Calculated properties

Compound  Space group  System  Method  Remark  Result  measured
VTaSc6O2  Fm-3m  -  PBEsol  -  atomic volume 16.6 A^3/atom  -
Cd4Zn3S6Se  R3m  +1% biaxial strain in the (0001) plane, other dimensions held  PBEsol  -  elastic strain energy 1.967 meV atom⁻¹; half-trace of the in-plane stress tensor (compression negative) 1.361 GPa  -
GaCd3Sr  I4mm  -  r2SCAN  -  calculated band-gap energy 0.00 eV  -
Hf2N  P-3m1  -  PBEsol  -  lowest zone-center optical phonon frequency (negative if imaginary) 113.2 cm^-1; phonon-limited in-plane resistivity ρab at room temperature 46.94 μΩ·cm; phonon-induced electrical resistivity in the c direction at room temperature 38.29 μΩ·cm; electron-phonon coupling parameter 0.654; mean free path of electrons at room temperature 2.721 nm  -
Au2ScMg  P4/mmm  -  r2SCAN  -  ρ0λ within the basal plane 10.61 10⁻¹⁶ Ω m²; ρ0λ along c 8.033 10⁻¹⁶ Ω m²; energy difference ΔE with respect to the Fm-3m phase 30.58 meV atom⁻¹  -
SrIrRhSe6  P312  -  r2SCAN  -  bulk modulus K 71 GPa  -
NbTaAl  Imma  -  HSEsol  -  calculated band-gap energy 0.00 eV  -
Ge2SiN4  Imma  -2.25% biaxial strain in the (001) plane  PET-OMAD-S (machine-learned potential)  -  atomic volume 9.1 A^3/atom  -
AgKCs2F6  Fm-3m  -  MACE-MPA-0 (machine-learned potential)  -  lowest zone-center optical phonon frequency (negative if imaginary) 46.07 cm^-1  -
AlMn  Pm-3m  -  PBEsol  -  atomic volume 12.4 A^3/atom  -
InNiVBr6  P312  -  r2SCAN  not the ground state  lowest zone-center optical phonon frequency (negative if imaginary) 46.58 cm^-1  -
Ti6PdPb  Pm-3  -  r2SCAN  -  shear modulus (VRH average) 66.14 GPa; Young's modulus E in the Hill approximation 169.6 GPa; stiffness matrix element C11 237.4 GPa; stiffness matrix element C12 75.65 GPa; stiffness matrix element C44 57.80 GPa; νH 0.282  -
NbTaSr2O7  Cm  -  mBJ  -  calculated Eg (direct) 5.241 eV  -
AlIr4Ti5  P4/mmm  -  SCAN+rVV10  doubtful: it includes the strain energy of another functional's geometry  E_form -0.88 eV atom⁻¹  -
ReRhCoSi  F-43m  on the lattice of MnRhCoSi  PBEsol  without LO-TO splitting  top zone-centre optical mode 277 cm^-1  -
Nb3B4  Immm  +1.5% shear strain between [010] and [001]  PBEsol  -  density of states within about 0.2 eV of the Fermi energy 0.295 states/eV per atom; elastic strain energy 1.754 meV atom⁻¹; shear stress 3.634 GPa  -
HfGeSe4  I4_1/a  +2.4% strain applied along the [100] axis  r2SCAN  without LO-TO splitting  top zone-centre optical mode 246 cm^-1  -
PdCs2H6  Fm-3m  -  MS1  -  calculated Eg (direct) 4.036 eV  -
B2NP  P-4m2  external pressure of 2 GPa  PBE0  -  calculated Eg (direct) 2.104 eV  -
YC  Cmcm  -  MACE-MPA-0 (machine-learned potential)  without LO-TO splitting  top zone-centre optical mode 636 cm^-1  -
ordered Ru2Ge0.5Si0.5  P4/mmm  using the Pt4GeSi cell parameters  r²SCAN-L  -  density of states within about 0.2 eV of the Fermi energy 1.516 states/eV per atom  -
In2Pd3AgAu2  C222  -  SevenNet-l3i5 (machine-learned potential)  -  lowest zone-center optical phonon frequency (negative if imaginary) 44.10 cm^-1  -
AlAuTa  I4mm  -  PBEsol  -  lowest zone-center optical phonon frequency (negative if imaginary) 93.62 cm^-1  -
Cu4CsS3  P4/mmm  -  HSE06  -  calculated band-gap energy 0.00 eV  -
CoIrRuTa  Pmmm  -  SCAN+rVV10  -  E_form -0.43 eV atom⁻¹  -
AlY3N  Pm-3m  -  LDA  -  atomic volume 20.5 A^3/atom  -
L21 SnCo2Mn  -  -  LDA  -  density of states within about 0.2 eV of the Fermi energy 0.348 states/eV per atom; mean magnitude of the group velocity on the Fermi surface 5.056 10⁵ m/s; near-EF spin polarization 77.32 %; highest spin moment of any atom 3.077 Bohr magnetons  ordered moment = 3.6 μB (L2_1, for Mn)
Cd2GeSiN4  I-4  -  r²SCAN+D3(BJ)  -  atomic volume 12.3 A^3/atom  -
anatase-type ZrO2  I41/amd  -  r2SCAN  -  crystal density 4.750 g/cm³; average nearest-neighbor distance ⟨dNN⟩ 2.073 Å; lattice parameter a 4.014 Å; c lattice constant 10.70 Å; smallest separation between any zirconium atom and another atom 2.073 Å  ZrO2 (phase not stated): density = 6.1 g/cm³ (ceramic, approximate value)
alpha-quartz GeO2  -  -  LDA  -  atomic volume 12.9 A^3/atom  volume = 13.53 Å³/atom (diffraction)
ordered WSi0.5Ge1.5  C2  -  PBEsol  -  E_form 0.02 eV atom⁻¹  -
GePb3C3Sn  Amm2  -  PET-OMat-S (machine-learned potential)  -  shear modulus (VRH average) 35.19 GPa; Young's modulus E in the Hill approximation 89.47 GPa; νH 0.271; aggregate compressional wave velocity VP 3.715 km/s; speed of sound (shear waves, polycrystal) 2.082 km/s; elastic Debye temperature θD 247.3 K  -